PBEsol predicts that ordered Cd$_{0.5}$Zn$_{0.5}$O [#156] has a mean atomic volume of 13.8 Å³/atom.

HSE06 predicts that pyrophanite (manganese metatitanate) (-4.5% biaxial strain in the (0001) plane, other dimensions held) has a theoretical minimum direct band gap of 2.528 eV and a highest spin moment of any atom of 4.397 Bohr magnetons. Experiment gives unstrained MnTiO3 (R-3) an ordered moment of 4.529 μB (for Mn, 5 K, neutron powder diffraction).

PBE+D3(BJ) gives InGa3Se3S [P3m1] (+0.75% biaxial strain in the (0001) plane) a conduction-band effective mass of 0.11 m_0.

PBEsol gives a freestanding sheet of ZrSnSe$_2$Te$_2$ (+4.8% uniaxial strain along a shortest lattice vector) an in-plane lateral strain of -1.576 %.

RPBE gives HfWO$_5$ [#31] a theoretical E$_g$ of 1.03 eV.

PBE predicts that TaNbO$_5$ [#107] has a mean atomic volume of 19.1 Å³/atom.

HSE06@PBE gives InBN$_2$ [#160] a theoretical E$_g$ of 1.81 eV.

PBE predicts that Si9Ge3N16 [P1] (-0.5% biaxial strain in the (100) plane) has a cell parameter a of 5.757 Å, a unit-cell edge length b of 7.884 Å, a unit-cell parameter c of 7.904 Å, a ρ$_{calc}$ of 3.709 g cm⁻³, a mean distance to the closest neighbouring atom of 1.748 Å and a shortest N–neighbor distance in the first coordination shell of 1.719 Å.

SCAN predicts that BCT-zinc monoxide (remark: doubtful: it includes the strain energy of another functional's geometry) has an energy relative to wurtzite of 34.26 meV atom⁻¹.

PBEsol gives SrPbNbTiO$_6$ [#82] a D(E) averaged from about 0.2 eV below to about 0.2 eV above E$_F$ of 0.221 states/eV per atom.

PBEsol gives thorium monosilicide [#194] (+3% uniaxial strain along [0001], other dimensions held) a D(E) averaged from about 0.2 eV below to about 0.2 eV above E$_F$ of 0.341 states/eV per atom, an avg. Fermi velocity v$_F$ of 2.687 10⁵ m/s, a total energy per atom referenced to zero strain of 15.33 meV atom⁻¹ and a σ$_{uniaxial}$ (tensile > 0) of 4.945 GPa.

PBE+D3(BJ) gives AuAgZn2 [Fm-3m] a mean atomic volume of 15.3 Å³/atom. When AuAgZn2 (Fm-3m) is measured, the volume is 15.60 Å³/atom (diffraction).

PBEsol gives B1 lithium bromide (+3.6% shear strain between [001] and [110]) a total (electronic + ionic) dielectric constant of 12.5. In the lab, unstrained LiBr (Fm-3m) shows a static permittivity of 13.25.

r²SCAN gives rock-salt AgCl [Fm-3m] (+0.8% biaxial strain in the (111) plane) a mean atomic volume of 21.4 Å³/atom. In the lab, unstrained AgCl (Fm-3m) shows a volume of 21.33 Å³/atom (diffraction).

SevenNet-l3i5 (machine-learned potential) predicts that anatase hafnium(IV) oxide has a lowest q = 0 optical phonon frequency ν$_{opt}$ (minus sign if imaginary) of 111.8 cm-1.

r²SCAN predicts that trigonal tellurium has a Voigt–Reuss–Hill shear modulus of 11.92 GPa, an E$_{VRH}$ of 29.04 GPa, a second-order elastic constant C$_{11}$ of 22.10 GPa, a second-order elastic constant C$_{12}$ of 5.65 GPa and a second-order elastic constant C$_{13}$ of 17.60 GPa. Experiment gives Te (P3221) a shear modulus of 16.7 GPa (A8), a Young's modulus of 41 GPa, a C11 of 34.4 GPa (trigonal, single crystal, 298 K), a C12 of 9.1 GPa (single crystal) and a C13 of 25.7 GPa (trigonal, single crystal, 298 K).

PBEsol predicts that TaSiC2 [R3m] has a ρλ perpendicular to the c-axis of 16.60 10⁻¹⁶ Ω m² and a c-axis resistivity–mean free path product of 12.50 10⁻¹⁶ Ω m².

WC predicts that lithium aluminum disulfide [#156] (-1.5% biaxial strain in the (0001) plane) has a lowest q = 0 optical phonon frequency ν$_{opt}$ (minus sign if imaginary) of 71.67 cm-1.

PET-MAD-S 1.6 (machine-learned potential) gives Au$_4$PF [#215] a formation enthalpy of -0.09 eV/atom.

GW (G0W0 from PBE) predicts that GeSi3 [P-4m2] has a theoretical minimum direct band gap of 1.090 eV.

Stillinger-Weber (force field) gives cadmium(II) selenide [#216] (on the lattice of CdS) a Voigt–Reuss–Hill shear modulus of 34.78 GPa, an E$_{VRH}$ of 89.85 GPa, a second-order elastic constant C$_{11}$ of 110.0 GPa, a second-order elastic constant C$_{12}$ of 52.91 GPa and a second-order elastic constant C$_{44}$ of 39.69 GPa. In experiments on CdSe (F-43m), the Young's modulus is 53 GPa (film, on GaSb (211)B substrate, nanoindentation). In experiments on unstrained CdSe (P63mc), the shear modulus is 15.3 GPa.

r²SCAN predicts that SrZn$_2$Ge$_2$ [#139] (+2% biaxial strain in the (001) plane) has a mean atomic volume of 20.8 Å³/atom.

PBEsol gives MnP-type NiSi [Pnma] a longest Si bond length in the first coordination shell of 2.658 Å.

PBEsol predicts that SnHfO$_4$ [#113] has a theoretical E$_g$ of 2.29 eV.